DFT results

formula; symmetry; system; theory; remark; result; experiment
HfGeO4; Pmn21; -; GGA-PBE; -; volume 11.2 Å³/atom; HfGeO4 (I41/a): volume = 10.34 Å³/atom (diffraction)
RbBe2BO3F2; R32; -; GGA-PBE; -; volume 13.2 Å³/atom; volume = 12.53 Å³/atom (293 K, diffraction)
HfSiC2; P3m1; constrained to the TiSiC2 lattice; GGA-PBE; -; "mean distance to the nearest neighbour 1.917 Å; mean distance from the Hf site to its 4 nearest neighbours 2.058 Å"; -
alpha-quartz SiO2; -; (0001) plane strained biaxially by +1%; r2SCAN meta-GGA; doubtful: the differences between the cells may be largely numerical noise or rounding; hole mass (harmonic mean over directions) 3.304 m_e; -
Al; -; -; GGA-PBE; -; bulk modulus 79 GPa; bulk modulus = 70 GPa (approximate)
Ba2FeTaO6; P4/mmm; -; GGA-PBE; not the ground state; formation energy -2.59 eV/atom; -
W3MoS2Te6; Pm; +2% biaxial strain in the (001) plane; PBE+D3(BJ); -; volume 23.4 Å³/atom; -
RbAgAu6S4; Cm; +2% uniaxial deformation along [010], cell otherwise fixed; DFT-LDA; -; computed smallest direct gap 0.721 eV; -
InGa3Al2Sb6; Cm; -1.6% uniaxial strain along [010]; GGA-PBEsol; -; volume 29.5 Å³/atom; -
NbMoN2; P-6m2; at p = 2.5 GPa; r2SCAN+rVV10; -; computed band gap 0.00 eV; -
hexagonal CsMgCl3; P63/mmc; +0.5% biaxial strain in the (0001) plane; GGA-PBE; -; volume 30.3 Å³/atom; -
Sr2ZrNbO6; P4/mmm; started as P4mm; r2SCAN meta-GGA; -; "density of states within about 0.2 eV of the Fermi level 0.228 states/eV per atom; energy relative to the P4/mmm structure -0.02 meV/atom"; -
NiPtAg6Cu8; Pm; (010) plane strained biaxially by -2.4%; PET-OMAD-S (machine-learned potential); -; volume 13.3 Å³/atom; -
In2GaAlS6; P-6m2; -; vdW-DF-C09; -; formation energy -0.88 eV/atom; -
Na11Tl3Mn2O9; P3; -; PBE+U; -; net magnetic moment 0.40 μB/atom; -
Ti8C5; R-3m; (0001) plane strained biaxially by +0.5%; r2SCAN meta-GGA; -; "density of states within about 0.4 eV of the Fermi level 0.465 states/eV per atom; energy relative to the unstrained cell 0.834 meV/atom; mean in-plane stress, positive in tension 2.147 GPa"; -
Cr2WMoN4; Pmm2; (001) plane strained biaxially by +0.75%; GGA-PBEsol; -; "longest distance from N to its first shell of neighbours 2.156 Å; strain normal to the (001) plane -0.367 %"; -
t-Te; -; -; PET-OMat-S+D3(BJ) (machine-learned potential); without LO-TO splitting; highest zone-center phonon frequency 136 cm-1; highest zone-centre phonon = 141 cm⁻¹ (Raman at room temperature)
InScN2; P3m1; +1% strain applied along the [1-100] axis; GGA-PBEsol; -; "energy relative to the unstrained cell 0.596 meV/atom; uniaxial stress, positive in tension 1.344 GPa"; -
zuktamrurite (FeP2); -; (001) in-plane biaxial strain of +4.5%, no out-of-plane cell relaxation; GW (G0W0 from PBE); -; computed smallest direct gap 0.814 eV; -
Hf2TiMoSi4; Pm; +2% biaxial strain in the (001) plane, other dimensions held; SevenNet-l3i5 (machine-learned potential); -; "energy relative to the unstrained cell 14.45 meV/atom; mean in-plane stress, positive in tension 6.921 GPa"; -
CdInGaS4; P222; -; GGA-PBEsol; -; volume 23.7 Å³/atom; CdInGaS4 (P3m1): volume = 24.13 Å³/atom (diffraction)
LaHfNO2; Pmma; at p = 12 GPa; GGA-PBEsol; -; hole mass (harmonic mean over directions) 0.559 m_e; -
BeS; P42/mnm; -; HSE06@PBE; -; computed band gap 4.31 eV; BeS (F-43m): band gap = 5.5 eV